DFT results

Task: estimate the HSE06 result for cubic perovskite barium ruthenate [Pm-3m] (at 4 GPa).
Answer: maximum local spin moment 1.094 μB

Task: estimate the LAK result for LiAlTe2 (lithium aluminum telluride) [R3m].
Answer: formation energy -0.68 eV per atom

Task: estimate the PW91 result for zincblende gallium antimonide.
Answer: computed energy gap 0.20 eV
Measurements on it find a band gap of 0.8 eV (80 K, optical absorption edge).

Task: estimate the PBE result for NbO6RuSr2 [I4/m].
Answer: net magnetization 0.10 μ_B/atom

Task: estimate the PBE+U result for Na6Ni2O5 [P42/mnm].
Answer: maximum local spin moment 1.580 μB

Task: estimate the PBEsol result for GeSiTa [I4mm] (on the lattice of MoGeSi).
Answer: average DOS within approximately ±0.2 eV of the Fermi level 0.266 states/eV per atom and average band velocity magnitude at E_F 7.973 10⁵ m/s

Q: What does r2SCAN give for C5Ge9Si2 [Pm] (at 12 GPa)?
A: The computed energy gap is 0.00 eV.

Q: What does PBEsol give for L12 Ni3Ge [Pm-3m]?
A: The average band velocity magnitude at E_F is 1.632 10⁵ m/s, the modulus of rigidity (Hill average) is 99.02 GPa, the Hill-averaged Young's modulus is 258.4 GPa, the second-order elastic constant C11 is 317.6 GPa, the second-order elastic constant C12 is 172.5 GPa and the second-order elastic constant C44 is 121.9 GPa.
As measured, Ni3Ge (Pm-3m) has a C11 of 263 GPa (L12), a C12 of 143 GPa (L12) and a C44 of 103 GPa (single crystal).

Task: estimate the optB88-vdW result for SeSnTe [P3m1].
Answer: average DOS within approximately ±0.2 eV of the Fermi level 0.597 states/eV per atom, average band velocity magnitude at E_F 6.352 10⁵ m/s, modulus of rigidity (Hill average) 9.31 GPa, Hill-averaged Young's modulus 26.22 GPa, second-order elastic constant C11 72.00 GPa and second-order elastic constant C12 32.52 GPa

Task: estimate the AM05 result for O4SiSn [I41md].
Answer: hole eff. mass (directional harmonic avg.) 1.394 m_0

Q: What does PBE give for β-BiPd?
A: The maximum distance from Pd to its first-shell neighbors is 3.323 angstrom.

Task: estimate the r2SCAN result for Cl8Hf3Na2 [R3m] (+3% biaxial strain in the (11-20) plane).
Answer: average volume per atom 23.9 Å^3/atom

Task: estimate the MACE-MPA-0 (machine-learned potential) result for IrPt7Si8 [Pm] (+1.5% biaxial strain in the (100) plane).
Answer: strain energy E_s 6.925 meV atom⁻¹ and average in-plane stress (tensile positive) 4.785 GPa

Q: What does PBE give for AlLa3O9Ti2 [P-3m1]?
A: The cell parameter a is 5.528 angstrom, the c-axis lattice parameter is 6.781 angstrom, the density is 6.324 g cm⁻³ and the average nearest-neighbor distance is 2.085 angstrom.

Task: estimate the r2SCAN result for Nb2V2GeSi [P4mm].
Answer: average volume per atom 15.0 Å^3/atom

Task: estimate the PBE result for O4TiW [Cmmm].
Answer: average DOS within approximately ±0.2 eV of the Fermi level 0.599 states/eV per atom, modulus of rigidity (Hill average) 106.0 GPa and Hill-averaged Young's modulus 276.8 GPa